Simulation summary

[r²SCAN+rVV10 with HSE06 band edges] CsOH·3H2O in No. 14, K_Cs, in the growth that favours it most: ΔHf (EF = E_VBM + Eg/2) = 0.26 eV
[r²SCAN with HSE06 band edges] barium aluminum oxide BaAl4O7 in No. 62, Al_i (remark: further charges may be stable): no-phonon line energy for hole trapping by the defect in charge state +2 = 3.73 eV, lattice relaxation energy for hole capture by the +2 charge state = 2.26 eV, peak emission energy Eem for hole capture at charge +2 (if radiative) = 1.48 eV, full width at half maximum of the emission band at 300 K for hole capture at charge +2 = 0.91 eV
[r2SCAN meta-GGA] FePd7 intermetallic in No. 225, (110) slab, top layer half a layer of Pd, then FePd3: work function = 4.69 eV
[r2SCAN meta-GGA] alpha-Al2O3 in No. 167, N_O-Cl_O complex (remark: Cl_O–N_O(+4) may not be converged; the host may rearrange around Cl_O–N_O(+4)): (4+/2+) thermodynamic transition level above the valence band edge = -0.19 eV
[r²SCAN with HSE06 band edges] aluminum arsenide AlAs, Al_As: full width at half maximum of the emission band at 300 K for hole capture at charge -1 = 0.30 eV
[r²SCAN with HSE06 band edges] tetragonal PtS, S_i: (2+/+) thermodynamic transition level above the valence band edge = 0.72 eV, (2+/+) thermodynamic transition level below the conduction band edge = 0.94 eV, (+/0) thermodynamic transition level above the valence band edge = 0.74 eV, (+/0) thermodynamic transition level below the conduction band edge = 0.91 eV
[r²SCAN with HSE06 band edges] Ba2InO3F in P4/nmm, F on O's site, site 2c at 0.25 0.25 0.92, in the growth that favours it most (remark: further charges may be stable): E_f(q = +1, EF = E_VBM) = -1.71 eV, E_f(q = -1, EF = E_VBM) = 4.61 eV
[r²SCAN+rVV10] VO(PO4) in P4/n, neutral P vacancy, P-rich: defect formation energy = 12.33 eV
[r²SCAN+rVV10] tantalum tungsten selenide Ta3WSe8 in No. 8: net moment μ_net of the free-standing layer = 0.97 μB per formula unit, monolayer thickness between outermost atomic centers = 3.40 Å, layer strain upon isolation from the bulk = 0.0 %, centre-to-centre layer separation in the crystal = 6.48 Å, shortest interatomic distance between layers = 3.64 Å
[r²SCAN with HSE06 band edges] ZrO2 in Pca21, Ni on Zr's site, in the growth that favours it most (remark: further charges may be stable): ΔHf (EF = E_VBM + Eg/2) = 0.68 eV
[r2SCAN meta-GGA] Ta3W intermetallic in No. 63, (010) slab, top layer Ta3W, then Ta3W: work function = 4.81 eV
[r2SCAN meta-GGA] Ti3CO3 in No. 11, (100) slab, top layer TiO2, then Ti: isotropic surface stress f (tensile positive) = -0.7 N/m
[r²SCAN+rVV10] strontium antimonide Sr2Sb in No. 139, neutral V_Sr, site 4c at 0 0.5 0, Sr-rich: defect formation energy = 0.60 eV
[r2SCAN meta-GGA] ScRh3 in Pm-3m, (110) surface, ending in ScRh over 2 Rh: work function = 3.75 eV
[r2SCAN meta-GGA] bismuth nickel gallium oxide Bi2NiGaO6 in No. 146: Ni spin moment magnitude (with SOC) = 1.65 μ_B
[r2SCAN meta-GGA] Ni3In2S2 in R-3m, (10-11) surface, ending in half a plane of NiIn over S: isotropic surface stress f (tensile positive) = 0.2 N/m
[r2SCAN meta-GGA] calcium nickel silicide Ca3Ni4Si4 in No. 217, (211) slab, top layer CaNiSi, then 2 Ni: work function = 3.01 eV
[r2SCAN meta-GGA] niobium oxide NbO2 in No. 12, (20-1) slab, top layer O, then Nb and O: surface energy per unit area = 1.57 J/m2
[r²SCAN with HSE06 band edges] ZnTiB2O6 in No. 14, Si_B (remark: further charges may be stable): unpaired-electron count n_unp at a net charge of +1 = 0.00, unpaired-electron count n_unp at a net charge of 0 = 1
[r2SCAN meta-GGA] GdCu2Sn2 intermetallic in No. 129, (102) slab, top layer Cu, then Gd: surface relaxation Δz of the outer Cu atoms (relative to the slab center, outward positive) = -0.84 Å
[r²SCAN with HSE06 band edges] barium molybdenum oxide Ba3MoO6 in No. 12, V_O, site 4i at 0.3 0 0.2 (remark: further charges may be stable; The perfect crystal gains by a distortion that a defect or a carrier set off in another calculation, so it is probably unstable at 0 K, and these numbers are for the undistorted form): unpaired-electron count n_unp at a net charge of +2 = 0.00, unpaired-electron count n_unp at a net charge of +1 = 1
[r²SCAN+U] chromium vanadium molybdenum oxide CrVMoO7 in No. 2: average volume per atom = 14.0 A^3/atom; vs experiment: volume = 13.93 Å³/atom (293 K, diffraction)
[r²SCAN with HSE06 band edges] MgGe2O5 in No. 2, N_O, site 2i at 0.41 0.2 0.0: full width at half maximum of the emission band at 300 K for hole capture at charge -1 = 0.71 eV
[HSE06 hybrid DFT] aluminum antimonide AlSb, Sb_Al: no-phonon line energy for hole trapping by the defect in charge state 0 = 0.98 eV, lattice relaxation energy for hole capture by the 0 charge state = 0.14 eV, avg. phonon energy (h⁺ capture at q = 0) = 31 meV, classical activation barrier to radiationless hole capture at a centre of charge 0 = 1.22 eV, peak emission energy Eem for hole capture at charge 0 (if radiative) = 0.84 eV, full width at half maximum of the emission band at 300 K for hole capture at charge 0 = 0.22 eV